First-principles data

Compound  Space group  System  measured  Theory  Remark  Result
BaPd₂O₃  I4₁/amd, no. 141  -  -  DFT (r2SCAN)  -  ΔEf -1.4 eV/atom
Bi2Pt2O7  Fd-3m  electrons  -  HSE06 + spin-orbit coupling  -  Seebeck coefficient at 900 K and a carrier concentration of 1e+18 cm⁻³ -843 μV K⁻¹; Seebeck coefficient at 900 K and a carrier concentration of 1e+19 cm⁻³ -644 μV K⁻¹; Seebeck coefficient at 900 K and a carrier concentration of 1e+20 cm⁻³ -446 μV K⁻¹; Seebeck coefficient at 900 K and a carrier concentration of 1e+21 cm⁻³ -247 μV K⁻¹
AgAsSeO₆  P312, no. 149  holes  -  HSE06 + spin-orbit coupling  -  Seebeck coefficient at 600 K and a carrier concentration of 1e+18 cm⁻³ 812 μV K⁻¹; Seebeck coefficient at 600 K and a carrier concentration of 1e+19 cm⁻³ 614 μV K⁻¹; Seebeck coefficient at 600 K and a carrier concentration of 1e+20 cm⁻³ 415 μV K⁻¹; Seebeck coefficient at 600 K and a carrier concentration of 1e+21 cm⁻³ 219 μV K⁻¹
GaTaF₆  Fm3̄m, no. 225  -  -  DFT (r2SCAN)  -  energy above hull (E_hull) 50 meV/atom; E_coh 5.04 eV/atom; D_calc 3.26 g/cc; ΔEf with SOC -3.033 eV/atom
Ba₂As₂TeO₉  P1̄, no. 2  -  -  DFT (r2SCAN)  -  total (electronic + ionic) dielectric constant 12
CoGe₂ (cobalt digermanide)  Cmce, no. 64  -  -  DFT (r2SCAN)  -  plasma frequency 3.6 eV; rms Fermi velocity √⟨v_F²⟩ 0.46 ×10⁶ m/s; spin-summed density of states at the Fermi energy 0.34 per eV per atom; electron-phonon coupling strength 0.23; λtr 0.23; phonon energy at 50% of the integrated transport EPC strength λtr 20 meV
TlBiTe₂ (thallium bismuth ditelluride)  R3̄m, no. 166  -  -  r2SCAN+rVV10  -  mean atomic volume 35 Å^3/atom
ZrSn2O6  P-31m  at 300 K  -  DFT (r2SCAN)  -  ω at 50% κph accumulation 81 cm-1; ω at 90% κph accumulation 216 cm-1
Bi₂Zr₂O₇ (bismuth zirconate)  Fd3̄m, no. 227  -  Bi2Zr2O7 (defect fluorite, Fm-3m): band gap 2.27 eV (powder, UV-Vis-NIR diffuse reflectance)  DFT (r2SCAN)  -  computed direct band gap with SOC 2.79 eV
ScIn2AlO6  R3  at 600 K  -  DFT (r2SCAN)  -  lattice contribution to the thermal conductivity along a within one grain of size 100 nm 3.5 W/(m K); b-axis κph within one 100 nm crystallite 3.5 W/(m K); intragranular κ_lat along the c axis (grain size 100 nm) 3.6 W/(m K)
CaTi4(PO4)6  R-3  electrons  -  HSE06 + spin-orbit coupling  The electrons are so heavy that they may hop rather than move in bands, which the calculation assumes  Seebeck coefficient at room temperature and a carrier concentration of 1e+18 cm⁻³ -796 μV K⁻¹; Seebeck coefficient at room temperature and a carrier concentration of 1e+19 cm⁻³ -597 μV K⁻¹; Seebeck coefficient at room temperature and a carrier concentration of 1e+20 cm⁻³ -399 μV K⁻¹; Seebeck coefficient at room temperature and a carrier concentration of 1e+21 cm⁻³ -197 μV K⁻¹
Ta₃W  P4/mmm, no. 123  -  -  PBEsol + spin-orbit coupling  -  energy of the highest-frequency phonon mode 23 meV
B2 TiOs  Pm-3m  -  -  PBEsol + spin-orbit coupling  -  TCR at room temperature 0.40 % per K; volume resistivity at 77 K 0.43 micro-ohm cm; 8 nm wire resistivity at room temperature along the best of three axes 31 micro-ohm cm; current-weighted average electron MFP ⟨ℓ⟩ at room temperature 50 nm; τ_Drude (300 K) 56 fs; electronic heat conductivity λe at room temperature by the Wiedemann–Franz–Lorenz law 160 W/(m K)
Cu3SbSe4  I-42m  -  -  DFT (r2SCAN)  -  Δa/a0 in percent at a ΔV/V0 of 1% 0.33; Δc/c (%) per 1% ΔV/V 0.34
Nb₂Ir₂InSb  I4̄2d, no. 122  free carriers (electrons)  -  HSE06 + spin-orbit coupling  -  Seebeck coefficient at 900 K and a carrier concentration of 1e+18 cm⁻³ -575 μV K⁻¹; Seebeck coefficient at 900 K and a carrier concentration of 1e+19 cm⁻³ -409 μV K⁻¹; Seebeck coefficient at 900 K and a carrier concentration of 1e+20 cm⁻³ -220 μV K⁻¹; Seebeck coefficient at 900 K and a carrier concentration of 1e+21 cm⁻³ -76 μV K⁻¹
MgGaAlTe2Se2  P1  -  -  r2SCAN and r2SCAN+rVV10  signs depend on the cell's orientation  r23 1.13 pm/V; r42 0.85 pm/V; r21 0.72 pm/V; r33 0.54 pm/V; r13 -0.51 pm/V; r11 -0.41 pm/V